AgInSe2 (I-42d): calculated and measured properties

### Lattice thermal conductivity at 300 K
| source | value | notes |
|---|---|---|
| Boltzmann equation in PET-MAD, on a structure that the potential relaxed and DFT didn't, by the Boltzmann equation in a learned potential | 0.67 W/(m K) | calculated |
| lab | 3 W/(m K) | thermal conductivity, chalcopyrite, 300 K |
| lab | 0.99 W/(m K) | thermal conductivity, polycrystal, 300 K |